Computed values

PBEsol gives TlFe3Te3 (P63/m, hexagonal) (uniaxial strain ε = +1% along [0001]) a total magnetic moment per atom of 0.87 μB per atom.
PBEsol gives CsMn2P2 (I4/mmm) (spins ferromagnetic) a cell volume per atom of 20.4 Å³/atom. Experiment gives CsMn2P2 (I4/mmm) a volume of 23.87 Å³/atom (diffraction).
PBEsol gives CuLaOS (P4/nmm, tetragonal) (uniaxial strain ε = -1.5% along [110]) a static relative permittivity of 20.3.
MACE-MPA-0 (machine-learned potential) predicts that ordered Cd0.5Zn0.5O (R-3m, rhombohedral) has a cell volume per atom of 11.8 Å³/atom.
LDA gives N2PCl (P3m1) a formation energy of 0.34 eV/atom.
PET-OMAD-S (machine-learned potential) predicts that cubic AlLaO3 (Pm-3m, cubic) (uniaxial strain ε = +2% along [110]) (remark: without LO-TO splitting) has a highest Γ-point phonon frequency of 668 cm⁻¹.
PBEsol predicts that Ru (Fm-3m) has a second-order elastic constant C44 of 264.4 GPa, a ν (Hill average) of 0.253, a longitudinal wave speed cL in a polycrystal of 6.949 km/s, an aggregate shear-wave velocity VS of 3.997 km/s and a θD^el of 556.9 K. In experiments on Ru (P63/mmc), the longitudinal speed of sound is 6530 m/s. In experiments on Ru (hcp, P63/mmc), the Poisson's ratio is 0.251 and the transverse speed of sound is 3740 m/s. In experiments on Ru (hexagonal, P63/mmc), the Debye temperature is 600 K.
PBEsol gives RbO3Cl (R3m, rhombohedral) a cell volume per atom of 17.6 Å³/atom. In the lab, RbO3Cl (R3m) shows a volume of 17.51 Å³/atom (diffraction).
SevenNet-l3i5 (machine-learned potential) gives ZrNbPb2O6 (P4/mmm, tetragonal) (at the lattice parameters of Pb2NbTiO6) (remark: without LO-TO splitting) a highest Γ-point phonon frequency of 771 cm⁻¹.
r2SCAN+D3(BJ) predicts that Cs3NbO8 (I-42m) has an effective mass of electrons of 2.06 m0.
B3LYP+D3(BJ)-ATM predicts that pyrochlore Hf2Sm2O7 has a largest local magnetic moment (spin contribution) of 4.908 μB.
LDA gives Sc4CdTe7 (P-3m1, trigonal) (remark: doubtful: the gap is so narrow that the bands may be inverted) an effective mass of electrons of 2.35 m0.
PW91 predicts that Cu3Au-type Pt3Sc has a density of electronic states g(E) within roughly 0.2 eV on either side of the Fermi level of 0.672 states/eV per atom and an average Fermi velocity of 3.947 10⁵ m/s.
PBEsol predicts that Mg2Hf (Fd-3m, cubic) has a mass density of 5.990 g cm⁻³, an average nearest-neighbor distance of 2.975 Å, a lattice parameter a of 7.956 Å and an average Hf-site bond length (16 nearest neighbors) of 3.335 Å.
PET-OMAD-S (machine-learned potential) predicts that In2Sc2YN5 (R3m, rhombohedral) (uniaxial strain ε = -0.75% along [11-20]) has a cell volume per atom of 12.3 Å³/atom.
r2SCAN gives CsCl-type RhFe a density of electronic states g(E) within roughly 0.2 eV on either side of the Fermi level of 0.795 states/eV per atom, an average Fermi velocity of 3.279 10⁵ m/s, a spin polarisation near the Fermi level of -81.01 %, a modulus of rigidity (Hill average) of 86.84 GPa, a Hill Young's modulus EH of 230.0 GPa and a second-order elastic constant C11 of 302.2 GPa. In the lab, it shows a Young's modulus of 170 GPa (measured Young's modulus).
r2SCAN+rVV10 predicts that Y2HfGeO7 (Cm) (at 7.5 GPa) has a hole effective mass (harmonic mean over directions) of 5.116 m0.
PW91 gives TiSrO3 (P4mm, tetragonal) a computed band gap of 1.90 eV. Experimentally, TiSrO3 (cubic perovskite, Pm-3m) has a band gap of 3.2 eV.
PBE predicts that Cd2ScKF8 (Cm, monoclinic) (+1.5% axial strain along [010] at fixed cross-section) has an average nearest-neighbor distance of 2.108 Å, a shortest Sc–neighbor distance in the first coordination shell of 1.926 Å and a distance from scandium to the furthest atom in its first coordination sphere of 2.108 Å.
PBE predicts that CoTiSi (Pnma, orthorhombic) (uniaxial strain ε = +3% along [010]) has a lattice parameter a of 6.077 Å, a b of 3.824 Å, a lattice parameter c of 6.827 Å, a mass density of 5.647 g cm⁻³, an average nearest-neighbor distance of 2.408 Å and a shortest Si–neighbor distance in the first coordination shell of 2.298 Å. Experimentally, CoTiSi (Pnma) has a = 6.1 Å (powder, Guinier X-ray diffraction, on the paper's own axes).
PBEsol predicts that Cr3Ta2CN4 (Amm2, orthorhombic) (at the lattice parameters of Ta2Nb3CN4) has a total magnetic moment per atom of 0.17 μB per atom.
revTPSS predicts that Ni6PtMn (P4/mmm, tetragonal) has a total magnetic moment per atom of 0.91 μB per atom.
PBE predicts that CoPt2Ni (Cmmm) has a cell volume per atom of 13.5 Å³/atom.
PBE+D3(BJ) predicts that WMoS2Te2 (P-6m2, hexagonal) ((0001) plane strained biaxially by +1.5%, remaining dimensions unchanged) has a strain energy per atom of 6.225 meV per atom and a mean in-plane normal stress in the tension-positive convention of 3.276 GPa.